Computed values

We ran GW (G₀W₀@PBEsol) on beta-SnSe [Cmcm] (remark: doubtful) and found that its calculated minimum vertical band gap is 0.524 eV. In experiments on SnSe (orthorhombic layered Pmcn, Pnma), the smallest direct gap is 1.05 eV (300 K, polarised white-light reflection/transmission).
When MgCdHg2Se4 [R3m] (R3m order with 10% unlike pairs) is calculated with HSE06, the volume is 29 Å^3/atom.
We ran MS-PBEl on Al₃Mn₂Pd [P4/mmm, no. 123] (NSP calculation) and found that its calculated VBM–CBM gap is 0.0 eV.
We ran r2SCAN+D3(BJ) on V2Sn3S3Se7 [P3m1] (on the lattice of V2Pt3S3Se7) and found that its total magnetic moment per atom is 0.2 μB/atom.
We ran LDA on MoNiRu₂ [P4/mmm, no. 123] (remark: without LO-TO splitting) and found that its highest phonon wavenumber at q = 0 (without LO–TO splitting) is 223 cm⁻¹.
We ran r2SCAN on AsCo₃ [Pm3̄n, no. 223] and found that its volume is 12 Å^3/atom.
We ran MS-B86bl on Au6AgAl2 [Fmmm] (remark: doubtful: it includes the strain energy of another functional's geometry) and found that its ΔE_f is -0.3 eV atom⁻¹.
When CuHf₂Ir₃Si₄ [P4̄m2, no. 115] is calculated with PBEsol, the density of states within about 0.2 eV of the Fermi energy is 0.575 states/eV per atom, the VRH shear modulus G is 43.48 GPa, the Hill-averaged Young's modulus is 121.8 GPa, the elastic constant C11 is 225.9 GPa, the elastic constant C12 is 176.0 GPa and the elastic constant C13 is 196.7 GPa.
When Pt₃Rh [Pm3̄m, no. 221] (under biaxial strain of +2.4% in the (001) plane) is calculated with HSE06 (remark: without LO-TO splitting), the highest phonon wavenumber at q = 0 (without LO–TO splitting) is 208 cm⁻¹.
We ran HSE06 on Mg₂PbTe₄Zn [Pm, no. 6] and found that its electron band mass is 0.42 m0.
We ran PBEsol+SOC on AlBCo₄ [I422, no. 97] (FM configuration) and found that its density of states within about 0.4 eV of the Fermi energy is 1.157 states/eV per atom, its maximum local spin moment is 0.964 μB and its maximum on-site orbital magnetic moment (absolute value) is 0.040 μB.
We ran LDA on Al₄CuPt₃ [Pmmm, no. 47] and found that its calculated VBM–CBM gap is 0.0 eV.
We ran SevenNet-l3i5 (machine-learned potential) on Al₅Ni₆Si [Cmmm, no. 65] (remark: without LO-TO splitting) and found that its highest phonon wavenumber at q = 0 (without LO–TO splitting) is 354 cm⁻¹.
When STe₄Zn₅ [I4̄, no. 82] is calculated with LDA, the ΔE_f is -0.5 eV atom⁻¹.
When SeZn [P4₂/mnm, no. 136] is calculated with LDA, the calculated VBM–CBM gap is 1.1 eV. In the lab, SeZn (cubic, F-43m) shows a band gap of 2.8 eV.
We ran LDA on Br₂Cl₄K₂Mn [I4/mmm, no. 139] and found that its electron band mass is 0.64 m0.